{"formula": "ytterbium cadmium sulfide (Yb₂CdS₄)", "sg": "No. 227", "xc": "vdW-DF3-opt2", "volume [Å³ per atom]": 24.4, "lab value": "volume = 24.24 Å³/atom (diffraction)"}
{"formula": "rhombohedral titanous fluoride", "xc": "revTPSS", "volume [Å³ per atom]": 15.2, "lab value": "volume = 14.53 Å³/atom (diffraction)"}
{"formula": "Rb2TeI6", "sg": "Fm-3m", "xc": "vdW-DF2", "volume [Å³ per atom]": 48.2}
{"formula": "indium tribromide", "sg": "No. 12", "xc": "optB88-vdW", "volume [Å³ per atom]": 31.6, "lab value": "volume = 30.33 Å³/atom (diffraction)"}
{"formula": "marcasite-type iron diselenide", "xc": "PBEsol", "volume [Å³ per atom]": 15.9, "lab value": "volume = 16.48 Å³/atom (50 K, diffraction)"}
{"formula": "gold monoselenide", "sg": "No. 12", "xc": "r2SCAN+D3", "volume [Å³ per atom]": 23.6, "lab value": "volume = 23.02 Å³/atom (diffraction)"}
{"formula": "A-lanthanum sesquioxide", "xc": "r2SCAN+rVV10", "volume [Å³ per atom]": 16.2, "lab value": "La2O3 (Ia-3): volume = 18.62 Å³/atom (diffraction)"}
{"formula": "rock-salt HfN", "sg": "Fm-3m", "xc": "LDA", "volume [Å³ per atom]": 11.2, "lab value": "volume = 11.53 Å³/atom (diffraction)"}
{"formula": "rock-salt stannous telluride", "xc": "optB88-vdW", "volume [Å³ per atom]": 33.0, "lab value": "volume = 31.45 Å³/atom (diffraction)"}
{"formula": "yttrium cobalt boride (YCo₃B₂)", "sg": "No. 191", "xc": "rVV10", "volume [Å³ per atom]": 11.0, "lab value": "volume = 11.18 Å³/atom (diffraction)"}
{"formula": "kesterite copper zinc tin sulphide", "xc": "rVV10", "volume [Å³ per atom]": 20.7, "lab value": "volume = 20.02 Å³/atom (293 K, diffraction)"}
{"formula": "Heusler Co₂MnSi", "xc": "PET-OMat (a learned potential that was trained on PBE), at its own relaxed structure and not DFT's", "volume [Å³ per atom]": 11.2, "lab value": "volume = 11.09 Å³/atom (diffraction)"}